Simulation summary

[HSE06+D3(BJ)] Ga4Al4Te3Se5 (P3m1): calculated widest band gap in the vicinity of the Fermi level = 1.340 eV, calculated energy separation between the highest filled and lowest empty states = 1.340 eV
[HSE06] hexagonal RbBrCl2 (P6_3/mmc, No. 194), neutral Kr interstitial defect, calculated in a cell of 32 atoms: calculated widest band gap in the vicinity of the Fermi level = 3.659 eV, calculated energy separation between the highest filled and lowest empty states = 3.659 eV
[r²SCAN+D3(BJ)-ATM] orthorhombic ordered Sn0.25Ge0.75O2 (Pmmm, No. 47): calculated widest band gap in the vicinity of the Fermi level = 2.013 eV, calculated energy separation between the highest filled and lowest empty states = 2.013 eV
[HSE06] Ta2Mo3S10, isolated sheet: calculated widest band gap in the vicinity of the Fermi level = 1.211 eV, calculated energy separation between the highest filled and lowest empty states = 0.000 eV
[DD-RSH-CAM] hexagonal SrHOCl (P6_3mc, No. 186), Te dopant on a Cl site, 1 of 8 replaced: calculated widest band gap in the vicinity of the Fermi level = 4.290 eV, calculated energy separation between the highest filled and lowest empty states = 0.000 eV, total spin moment ms of the cell = 1 μB, largest local magnetic moment (spin contribution) = 0.642 μB
[DD-r²SCANH] monoclinic Sr2VPO7 (Cm, No. 8), Na dopant on a Sr site, 1 of 6 replaced: calculated widest band gap in the vicinity of the Fermi level = 4.899 eV, calculated energy separation between the highest filled and lowest empty states = 1.644 eV, total spin moment ms of the cell = 1 μB, largest local magnetic moment (spin contribution) = 0.467 μB
[GW (G0W0@r²SCAN)] hexagonal GeO2, Ni dopant on a Ge site, 16.7% Ni substitution: calculated widest band gap in the vicinity of the Fermi level = 1.525 eV, calculated energy separation between the highest filled and lowest empty states = 1.525 eV; vs experimental value: undoped GeO2 (hexagonal, quartz type, P3121): band gap 6.6 eV
[sX-LDA] tetragonal FeIn2Se4 (I-4, No. 82) (remark: doubtful): calculated widest band gap in the vicinity of the Fermi level = 1.083 eV, calculated energy separation between the highest filled and lowest empty states = 1.083 eV
[LDA] eulytine-type Bi4Ge3O12: calculated widest band gap in the vicinity of the Fermi level = 3.574 eV, calculated energy separation between the highest filled and lowest empty states = 3.574 eV; vs experimental value: band gap 4.1 eV (eulytite, 298 K, approximate)
[BLYP+D3] monoclinic Cu2CdSiS2Te2 (C2, No. 5), Se dopant on a Te site, 1 of 8 replaced: calculated widest band gap in the vicinity of the Fermi level = 0.773 eV, calculated energy separation between the highest filled and lowest empty states = 0.773 eV
[r²SCAN+D3(BJ)] monoclinic Ba2LaCu5S6 (C2/m, No. 12), Cl dopant on a S site (3-fold site), 1 of 12 replaced: calculated widest band gap in the vicinity of the Fermi level = 1.046 eV, calculated energy separation between the highest filled and lowest empty states = 0.000 eV
[HSE06] orthorhombic HgZn3SeTe3 (Amm2, No. 38), In dopant on a Zn site (next to 1 Se and 3 Te), 1 of 12 replaced: calculated widest band gap in the vicinity of the Fermi level = 0.647 eV, calculated energy separation between the highest filled and lowest empty states = 0.000 eV
[r²SCAN+rVV10] orthorhombic Al4CO4 (Cmc2_1, No. 36), Pb dopant on an Al site (site 3 of 3), 6.25% Pb substitution: calculated widest band gap in the vicinity of the Fermi level = 1.803 eV, calculated energy separation between the highest filled and lowest empty states = 0.982 eV
[PBEsol] triclinic Ga4TiO8 (P-1, No. 2), S dopant on an O site (next to 3 Ga), 1 of 16 replaced (remark: doubtful: it relaxed to a cell whose proportions differ from the given one's by over 8%): calculated widest band gap in the vicinity of the Fermi level = 2.301 eV, calculated energy separation between the highest filled and lowest empty states = 2.301 eV
[r2SCAN] CrGa2AlO6 (R3): calculated widest band gap in the vicinity of the Fermi level = 3.268 eV, calculated energy separation between the highest filled and lowest empty states = 3.268 eV
[HSE06] cubic Fr2RbGaF6 (Fm-3m, No. 225), neutral Rb on the Fr site, calculated in a cell of 30 atoms: calculated widest band gap in the vicinity of the Fermi level = 7.958 eV, calculated energy separation between the highest filled and lowest empty states = 7.958 eV
[r²SCAN+rVV10] monoclinic KLaSiSe4 (P2_1, No. 4), In dopant on a Si site, 1 of 4 replaced: calculated widest band gap in the vicinity of the Fermi level = 2.191 eV, calculated energy separation between the highest filled and lowest empty states = 0.000 eV
[HSE06] tetragonal Na2BaSiSe4 (I-42m, No. 121), neutral vacancy on the Na sublattice, calculated in a cell of 32 atoms: calculated widest band gap in the vicinity of the Fermi level = 3.005 eV, calculated energy separation between the highest filled and lowest empty states = 0.000 eV
[N12-SX] CoCl3, isolated sheet: calculated widest band gap in the vicinity of the Fermi level = 3.831 eV, calculated energy separation between the highest filled and lowest empty states = 3.831 eV
[evGW0@r²SCAN] orthorhombic ZnSiO3 (Ibam, No. 72), Sn dopant on a Si site, 12.5% Sn substitution: calculated widest band gap in the vicinity of the Fermi level = 6.115 eV, calculated energy separation between the highest filled and lowest empty states = 6.115 eV
[HSE06] trigonal Ba2SnTe3 (P-3m1, No. 164), neutral vacancy on the Te sublattice (next to 3 Ba and 3 Sn), calculated in a cell of 24 atoms: calculated widest band gap in the vicinity of the Fermi level = 0.943 eV, calculated energy separation between the highest filled and lowest empty states = 0.943 eV
[r²SCAN0] tetragonal Cu2ZnSnS4 (I-4, No. 82): calculated widest band gap in the vicinity of the Fermi level = 2.182 eV, calculated energy separation between the highest filled and lowest empty states = 2.182 eV
[HSE06] triclinic CdHgSeTe (P1, No. 1): calculated widest band gap in the vicinity of the Fermi level = 0.472 eV, calculated energy separation between the highest filled and lowest empty states = 0.472 eV
[HSE06] tetragonal Bi2O2Te (I4/mmm, No. 139), Hf dopant on a Bi site, 1 of 10 replaced: calculated widest band gap in the vicinity of the Fermi level = 0.525 eV, calculated energy separation between the highest filled and lowest empty states = 0.000 eV
[DD-r²SCANH] tetragonal LuGe2TaO8 (I-4, No. 82), S dopant on an O site (site 2 of 2), 1 of 16 replaced: calculated widest band gap in the vicinity of the Fermi level = 4.572 eV, calculated energy separation between the highest filled and lowest empty states = 4.572 eV
[HISS] Cs3Li2Br5 (Imm2), neutral Li interstitial, 30-atom cell: calculated widest band gap in the vicinity of the Fermi level = 4.960 eV, calculated energy separation between the highest filled and lowest empty states = 0.342 eV, total spin moment ms of the cell = 1 μB, largest local magnetic moment (spin contribution) = 0.103 μB
[PBEsol] monoclinic MgZnGe3O8 (Cm, No. 8), Sb dopant on a Ge site (site 1 of 2), 16.7% Sb substitution: calculated widest band gap in the vicinity of the Fermi level = 2.010 eV, calculated energy separation between the highest filled and lowest empty states = 0.000 eV
[LAK] rhombohedral Al4C3: calculated widest band gap in the vicinity of the Fermi level = 1.945 eV, calculated energy separation between the highest filled and lowest empty states = 1.945 eV; vs experimental value: band gap 2.3 eV (single crystal, optical absorption)
[sX-LDA] In4Se3S (Imm2): calculated widest band gap in the vicinity of the Fermi level = 0.901 eV, calculated energy separation between the highest filled and lowest empty states = 0.901 eV
[HSE06] zircon-type HoVO4 (remark: doubtful): calculated widest band gap in the vicinity of the Fermi level = 2.620 eV; vs experimental value: band gap 3.79 eV (optical absorption)
[HSE06] Mg3CdS4 (P-43m), Se substituting for S, 1 in 16: calculated widest band gap in the vicinity of the Fermi level = 3.623 eV, calculated energy separation between the highest filled and lowest empty states = 3.623 eV
[r²SCAN+D3(BJ)-ATM] orthorhombic ScAgSnS4 (Imma, No. 74), neutral vacancy on the Ag sublattice, calculated in a cell of 28 atoms: calculated widest band gap in the vicinity of the Fermi level = 0.564 eV, calculated energy separation between the highest filled and lowest empty states = 0.000 eV